LiCaIrH6 (F-43m) by DFT-LDA -> bulk modulus 54 GPa
orthorhombic Al3AsP2 (Imm2) by DFT (PBEsol) -> bulk modulus 82 GPa
LaYCdZn (P4mm) by HSE06 hybrid DFT -> bulk modulus 51 GPa
tetragonal AlBTaTi2 (P4/mmm) by HSE06 hybrid DFT -> bulk modulus 164 GPa
cubic AgCuInSc (F-43m) by DFT (PBEsol) -> bulk modulus 105 GPa
Ag2HgGeS3Te (Cm) by optPBE-vdW -> bulk modulus 37 GPa
trigonal Al3AsSb2 (P-3m1) by PET-MAD-S 1.6 (machine-learned potential) -> bulk modulus 72 GPa
tetragonal CsKTe (P42/mmc) by MACE-MPA-0 (machine-learned potential) -> bulk modulus 12 GPa
Cd3BiBr2Cl (Pm) by PET-OMAD-S (machine-learned potential) -> bulk modulus 17 GPa
cubic AlAuTi (F-43m) by DFT (PBEsol) -> bulk modulus 130 GPa
tetragonal Ga4Ir3Pt (P4/mmm) by DFT (PBEsol) -> bulk modulus 228 GPa
rhombohedral FeTi2Zn3 (R-3m) by DFT (PBEsol) (remark: doubtful) -> bulk modulus 129 GPa
Pb3Ge5 (Amm2) by PET-OMat-S (machine-learned potential) (remark: doubtful: it relaxed to a cell whose proportions differ from the given one's by over 8%) -> bulk modulus 39 GPa
tetragonal CdSTe4Zn4 (I-4) by Stillinger-Weber (force field) -> bulk modulus 68 GPa
trigonal Al9CuRh2 (P-3m1) by PET-OMat-S (machine-learned potential) -> bulk modulus 114 GPa
orthorhombic CdS2Te2Zn3 (Amm2) by DFT (PBEsol) -> bulk modulus 58 GPa
MgSiO3 (P21/m) by SevenNet-0+D3(BJ) (machine-learned potential) -> bulk modulus 67 GPa [observed: MgSiO3 (perovskite, Pnma): bulk modulus 247 GPa (single crystal, K' assumed 4, DAC single-crystal XRD)]
triclinic CdNa2SSe3Sn (P1) by MACE-MPA-0 (machine-learned potential) -> bulk modulus 27 GPa
trigonal BaCaPb2Zn2 (P-3m1) by PET-OMAD-S (machine-learned potential) -> bulk modulus 34 GPa
tetragonal PtSiSn2Sr (I4mm) by r2SCAN meta-GGA -> bulk modulus 78 GPa
SnPb3Te4 (Pm-3m) by DFT (PBEsol) -> bulk modulus 46 GPa
tetragonal LaNiP (I41md) by DFT (PBEsol) -> bulk modulus 119 GPa
monoclinic C4TaV2W (P2/m) by DFT (PBEsol) -> bulk modulus 340 GPa
BaRh2Ga3 (P6/mmm) by DFT (PBEsol) -> bulk modulus 98 GPa
L12 TiNi3 (Pm-3m) by HSE06 hybrid DFT -> bulk modulus 212 GPa
cubic Ca6Mg2N (Fm-3m) by r2SCAN meta-GGA -> bulk modulus 29 GPa
tetragonal I4Rb2Se (I4/mmm) by SevenNet-0 (machine-learned potential) -> bulk modulus 7 GPa
tetragonal FeI4Li (I-4) by DFT (PBEsol) (remark: not the ground state) -> bulk modulus 7 GPa
cubic BAs (F-43m), at 6 GPa by AFQMC -> bulk modulus 170 GPa [observed: BAs (zinc blende, F-43m) at ambient pressure: bulk modulus 148 GPa]
trigonal AlAs3GaIn (P3m1) by PET-OMat-S (machine-learned potential) -> bulk modulus 57 GPa
hexagonal CoHfP (P-6m2) by DFT (PBEsol) -> bulk modulus 202 GPa
rhombohedral Al4Mo (R-3m) by MACE-MPA-0 (machine-learned potential) -> bulk modulus 100 GPa